P2Se5 (diphosphorus pentaselenide) (space group #14), after r2SCAN+rVV10 structural relaxation by r2SCAN+rVV10 with independent particles and HSE06's gap, where absorption reaches 1 per μm -> computed optical gap E_opt 2.10 eV
magnesium aluminium oxide spinel by PBE+D3 (remark: the highest of several) -> long-wavelength LO phonon frequency ωLO 831 cm^-1
double perovskite WCaSr2O6 (space group #14) by r2SCANh -> E_form -3.04 eV atom⁻¹
Co2B (dicobalt boride) (space group #140) by PBE0 -> E_form -0.02 eV atom⁻¹
KV2O13I3 (space group #46) by HSE06+D3 -> unit cell dimension a 13.673 Å, cell parameter along the b axis 10.113 Å, c lattice constant 7.951 Å [observed: a = 14.136, b = 10.201, c = 8.064 Å (293 K, diffraction, on the paper's own axes)]
MnCu6La4S10 (space group #2) by SCAN -> magnetic moment 0.24 μ_B/atom
YNiC2 (space group Amm2) by BEEF-vdW -> unit cell dimension a 3.602 Å, cell parameter along the b axis 4.527 Å, c lattice constant 6.053 Å [observed: a = 3.573, b = 4.508, c = 6.035 Å (orthorhombic CeNiC2-type, Amm2 setting, powder XRD, on the paper's own axes)]
CoSb3 (space group Im-3) by r²SCAN -> E_form -0.14 eV atom⁻¹ [observed: formation enthalpy -66 kJ/mol (298 K, thermochemical tables)]
TbInO3 (space group P63cm) by rVV10 -> E_form -2.75 eV atom⁻¹
Rb2CuCl4 (rubidium tetrachlorocuprate(II)) (space group #64) by r²SCAN -> magnetic moment 0.14 μ_B/atom
sulvanite-type copper niobium sulfide by r2SCAN0 -> unit cell dimension a 5.528 Å [observed: a = 5.501 Å (powder XRD)]
tetragonal strontium acetylide (space group #139) by r²SCAN -> mean atomic volume 19.1 Å³ per atom [observed: volume 19.09 Å³/atom (diffraction)]
yellow-phase CsSnI3 (space group Pnma) by HSEsol -> E_form -1.02 eV atom⁻¹
β′-AgMg by vdW-DF2 -> polycrystalline shear modulus G 21.5 GPa, E (polycrystalline average) 56.9 GPa, isotropic transverse contraction ratio 0.323, elastic modulus C11 68.4 GPa, elastic modulus C12 46.0 GPa, elastic modulus C13 46.0 GPa [observed: C11 84 GPa (B2, single crystal, 298 K), C12 56.35 GPa (single crystal, 300 K, ultrasonic pulse-echo)]
chalcopyrite zinc germanium diarsenide (space group #122) by r2SCAN+D3 -> polycrystalline shear modulus G 44.8 GPa, E (polycrystalline average) 112 GPa, isotropic transverse contraction ratio 0.245, elastic modulus C11 114 GPa, elastic modulus C12 51.8 GPa, elastic modulus C13 52.9 GPa
alpha-Li2IrO3 (space group C2/m) by LDA (remark: without LO-TO splitting) -> maximum zone-center phonon frequency (no LO-TO splitting) 636 cm^-1 [observed: highest zone-centre phonon 640 cm⁻¹ (powder, micro-Raman)]